DFT results

r2SCAN gives a (110)-oriented ScIr₆Sn surface [No. 225] a γ_surf of 2.2 J m-2. HSE06 gives GeReSeS₂ [No. 14] a calculated E_g of 0.9 eV. r2SCAN gives a (110)-oriented MnCoAl surface [No. 136] a vacuum work function of 3.7 eV. the RPA on the volume (on r²SCAN's orbitals) gives ThCo₂Si₂ [No. 139] a RPA atomic volume of 15.70 Å3/atom. r2SCAN gives ZnScMoS₄ [No. 74] a heat of formation of -1.3 eV/atom. r²SCAN+DMFT at 600 K with a fixed double counting gives Fe₄CoSiB₂ [No. 140] (double counting: fixed, bands: r2scan, kelvin: 600) a spectral weight on magnetic ions normalised to the total at the poorer edge of the DMFT energy gap, assigned 0 if there is no gap or a broad band sets it of 0.00 %. r2SCAN predicts that Y₂ZnRuO₆ [No. 73] has a net spin moment of 0.0 μB per atom. r2SCAN predicts that Ti3C2 [P-3m1] has a heat of formation of -0.8 eV/atom. r²SCAN+U predicts that Ni₂HfO₄ [No. 141] has a V/N of 10 Å3/atom. r²SCAN+rVV10 gives AlSnN [No. 156] a V/N of 16 Å3/atom. r2SCAN predicts that Na₃LaOs₂Si₂O₁₂ [No. 201] has a stabilization energy of the lowest collinear or noncollinear state relative to the ferromagnet of 102 meV per magnetic atom. r²SCAN+rVV10 gives WSe5 [P-1] a V/N of 24 Å3/atom. r2SCAN predicts that In4B [Cmmm] has a V/N of 23 Å3/atom. r2SCAN gives ZnAt₂ [No. 164] a V/N of 37 Å3/atom. r²SCAN+U+rVV10 gives FeSb₃O₆ [No. 206] a net spin moment of 0.0 μB per atom. r²SCAN+U predicts that Ni₂TiSiO₆ [No. 33] has a V/N of 10 Å3/atom. r2SCAN predicts that K₂Ba₁₀Ca₂Ni₇O₂₇ [No. 5] has a heat of formation of -2.1 eV/atom. r2SCAN gives Be4SiP4 [P-43m] a B_0 of 104 GPa. r2SCAN predicts that CsHgTeO₃ [No. 166] has a B_0 of 33 GPa. G0W0 from r²SCAN (with r²SCAN's spin-orbit coupling added) gives rhombohedral diantimony triselenide [No. 166] a calculated G0W0+SOC direct band gap of 0.21 eV and a calculated minimum direct gap minus fundamental gap from G0W0 with spin-orbit coupling of 0.00 eV. r²SCAN+rVV10 gives Cu5AlO3S [P1] a calculated E_g of 0.2 eV. r²SCAN+U predicts that Sr₃Co₂O₆ [No. 64] has a net spin moment of 0.0 μB per atom. Experimentally, Sr3Co2O6 (R-3c) has a saturation moment per atom of 0.4091 μB (powder, in a saturating field, SQUID magnetometry). r²SCAN+U predicts that GaTi₃O₆ [No. 33] has a net spin moment of 0.0 μB per atom. r2SCAN gives Mg₄TaN₄ [No. 166] a V/N of 13 Å3/atom. r2SCAN predicts that CrGa [No. 62] has a B_0 of 88 GPa. r2SCAN predicts that a (113)-oriented VCoRuSi surface [No. 129] has a vacuum work function of 4.4 eV. r²SCAN+rVV10 predicts that the (110) surface of KFeSe2 [C2/c] has a γ_surf of 0.4 J m-2. r²SCAN+rVV10 gives Tl₉BiTe₆ [No. 87] a ρ of 9.00 g/cm^3, a formation energy with respect to competing phases of -18 meV atom⁻¹ and a cohesive energy (E_coh) of 2.78 eV/atom. PBEsol+DMFT at 600 K with a fixed double counting, paramagnetic predicts that ScZrMn₃Co [No. 8] (double counting: fixed, bands: pbesol, kelvin: 600) has a calculated paramagnetic-phase band gap from dynamical mean-field theory of 0.0 eV, a ratio of the DMFT effective mass to the band mass of 3.09, a DMFT Sommerfeld coefficient per mole of formula units of 112.6 mJ/(mol K²), a long-lived local magnetic moment (DMFT) of 1.90 μ_B and an instantaneous on-site magnetic moment m_inst (DMFT) of 2.71 μ_B. r2SCAN gives LiRh2Al [Fm-3m] a V/N of 13 Å3/atom. HSEsol gives Cs₄Sb₂I₃Cl₉ [No. 99] a net spin moment of 0.0 μB per atom. r2SCAN gives TiVF6 [Fm-3m] a shear modulus G of 46 GPa and a Young's modulus E of 119 GPa.